DFT results

compound & symmetry & case & experiment & theory & remark & result \\
\hline
Hf2Mo3Pt & R-3m & - & - & HSEsol & without LO-TO splitting & highest phonon wavenumber at q = 0 (without LO–TO splitting) 301 1/cm \\
rhombohedral SrNiCuSi & R3m, #160 & fixed SrNiCuGa cell & - & r²SCAN & - & phonon-limited in-plane resistivity ρ$_{ab}$ at 300 K 11.11 uOhm cm; ρ$_{c}$ (phonon-limited, 300 K) 174.0 uOhm cm; dimensionless electron–phonon coupling λ$_{el}$-ph 0.301; average distance an electron travels between collisions at 300 K 8.962 nm \\
CsLiGa2S4 & I-4 & - & - & GGA-PBEsol & without LO-TO splitting & highest phonon wavenumber at q = 0 (without LO–TO splitting) 354 1/cm \\
CsRb4AgO2Te & P4/mmm & - & - & r²SCAN & - & mass density 3.882 g cm⁻³; average nearest-neighbour interatomic distance 2.690 Å; cell parameter a 5.681 Å; c-axis lattice parameter 9.838 Å; mean nearest-neighbour (NN) distance of cesium for a coordination number of 2 2.910 Å; mean nearest-neighbour (NN) distance of rubidium for a coordination number of 2 2.860 Å \\
monoclinic In$_{2}$Al$_{3}$GaAs$_{4}$Sb$_{2}$ & Cm, #8 & - & - & HSE & - & formation energy per atom -0.37 eV atom⁻¹ \\
SrGeBr6 & Fm-3m & - & - & DFT-LDA & doubtful: it includes the strain energy of another functional's geometry & formation energy per atom -1.15 eV atom⁻¹ \\
tetragonal BaMnGe & P4/nmm, #129 & pressure: 3 GPa & BaMnGe (P4/nmm) at ambient pressure: ordered moment = 3.7 μB (for Mn, by neutron diffraction) & GGA-PBEsol & - & N(E) within ~0.2 eV of E$_{F}$ 0.863 states/eV per atom; spin polarization around the Fermi energy -28.16 %; largest local magnetic moment (spin contribution) 2.321 Bohr magnetons \\
In4GaAs3Sb2 & R3m & +1.5% biaxial strain in the (11-20) plane, other dimensions held & - & optB88-vdW & - & strain energy 4.428 meV atom⁻¹; average in-plane stress (σ$_{xx}$ + σ$_{yy}$)/2 (tensile > 0) 1.422 GPa \\
monoclinic ordered MoSSe$_{0.5}$Te$_{0.5}$ & Cm, #8 & biaxially strained by -1% in the (100) plane & - & HSE06+D3(BJ) & - & calculated direct band gap 1.716 eV; strain energy 3.082 meV atom⁻¹; average in-plane stress (σ$_{xx}$ + σ$_{yy}$)/2 (tensile > 0) -2.720 GPa \\
orthorhombic CaGa$_{2}$S$_{2}$Se$_{2}$ & Cccm, #66 & fixed SrGa$_{2}$S$_{2}$Se$_{2}$ cell & - & GGA-PBEsol & - & lowest zone-center optical phonon frequency (negative if imaginary) 44.59 1/cm \\
monoclinic ordered GeS$_{0.2}$Se$_{0.2}$Te$_{0.6}$ & Cm, #8 & biaxially strained by +2% in the (001) plane & - & HSE & - & cell parameter a 7.751 Å; b lattice parameter 4.140 Å; c-axis lattice parameter 16.34 Å; mass density 5.459 g cm⁻³; average nearest-neighbour interatomic distance 2.642 Å; shortest bond length from Te to its first coordination sphere 2.782 Å \\
A-La$_{2}$O$_{3}$ & - & - & highest zone-centre phonon = 408 cm⁻¹ (single crystal, Raman spectroscopy) & r²SCAN & without LO-TO splitting & highest phonon wavenumber at q = 0 (without LO–TO splitting) 441 1/cm \\
YNiAuZn & R3m & - & - & HSE & - & lowest zone-center optical phonon frequency (negative if imaginary) 88.79 1/cm \\
wurtzite-derived Mg$_{2}$PN$_{3}$ & - & - & - & r²SCAN & - & formation energy per atom -1.19 eV atom⁻¹ \\
tetragonal Al$_{2}$S$_{2}$Se & I4$_{1}$md, #109 & - & - & r2SCAN+D4 & - & calculated band gap 3.36 eV \\
TaIr & I41/amd & - & - & HSE & - & formation energy per atom -0.66 eV atom⁻¹ \\
monoclinic ordered Ga$_{0.25}$Al$_{0.75}$P$_{0.25}$As$_{0.75}$ & Cm, #8 & biaxially strained by -0.5% in the (010) plane & - & HSE & - & calculated direct band gap 2.450 eV \\
rhombohedral ordered Ga$_{0.5}$Al$_{0.5}$P & R$\bar{3}$m, #166 & biaxially strained by +2% in the (0001) plane & - & PET-OMAD-S (machine-learned potential) & without LO-TO splitting & highest phonon wavenumber at q = 0 (without LO–TO splitting) 441 1/cm \\
trigonal B$_{3}$As$_{2}$Sb & P3m1, #156 & (10$\bar{1}$0) in-plane biaxial strain of -2.25%, no out-of-plane cell relaxation & - & GW (G₀W₀@r2SCAN) & - & calculated direct band gap 2.338 eV \\
trigonal In$_{2}$GaTe$_{3}$ & P$\bar{3}$m1, #164 & - & - & r²SCAN & - & formation energy per atom -0.33 eV atom⁻¹ \\
orthorhombic K$_{2}$PdPt$_{2}$Te$_{4}$ & Fmmm, #69 & - & - & GGA-PBEsol & - & average volume per atom 30.0 Å³ per atom \\
trigonal Zn$_{6}$SSe$_{5}$ & P3m1, #156 & - & - & Stillinger-Weber (force field) & - & VRH shear modulus G 29.32 GPa; Hill Young's modulus E$_{H}$ 77.04 GPa; C$_{11}$ 106.2 GPa; C$_{12}$ 49.98 GPa; C$_{13}$ 47.65 GPa; C$_{33}$ 117.8 GPa \\
trigonal WCuAl & P3$_{1}$12, #151 & - & - & mBEEF & - & formation energy per atom 0.18 eV atom⁻¹ \\
tetragonal ZnIn$_{2}$SnN$_{4}$ & I$\bar{4}$, #82 & +6.75% [100]/[001] shear strain & - & HSE & - & calculated band gap 0.67 eV \\
monoclinic Cu$_{3}$AsO$_{2}$Se$_{2}$ & C2, #5 & - & - & MACE-MPA-0 (machine-learned potential) & - & lowest zone-center optical phonon frequency (negative if imaginary) 54.70 1/cm \\
trigonal SrMgPCl & P3m1, #156 & - & - & DFT-LDA & - & m$_{h}$* (harmonic average over directions) 0.553 m_0 \\
W2N & Pmmn & - & W2N (Fm-3m): formation enthalpy = -17 kcal/mol (298 K) & SevenNet-0 (machine-learned potential) & - & formation energy per atom -0.18 eV atom⁻¹ \\
AgIn3As2Se2 & P-4m2 & - & - & PET-OMAD-S (machine-learned potential) & - & VRH shear modulus G 19.15 GPa; Hill Young's modulus E$_{H}$ 51.20 GPa; C$_{11}$ 84.47 GPa; C$_{12}$ 29.45 GPa; C$_{13}$ 44.01 GPa; C$_{33}$ 66.62 GPa \\
monoclinic Zn$_{6}$TeS$_{4}$Se & Cm, #8 & - & - & AM05 & doubtful: it includes the strain energy of another functional's geometry & formation energy per atom -0.67 eV atom⁻¹ \\
Zr2Mo & P-3m1 & on the lattice of Ta2Mo & - & HSE & - & calculated band gap 0.00 eV \\
tetragonal CaZrPd$_{2}$ & P4/mmm, #123 & - & - & LDA (VWN) & doubtful & Fermi-surface average of v$_{F}$ 4.270 10⁵ m/s \\
trigonal CsRb$_{2}$Br$_{3}$ & P$\bar{3}$m1, #164 & - & - & GGA-PBEsol & - & calculated band gap 4.23 eV \\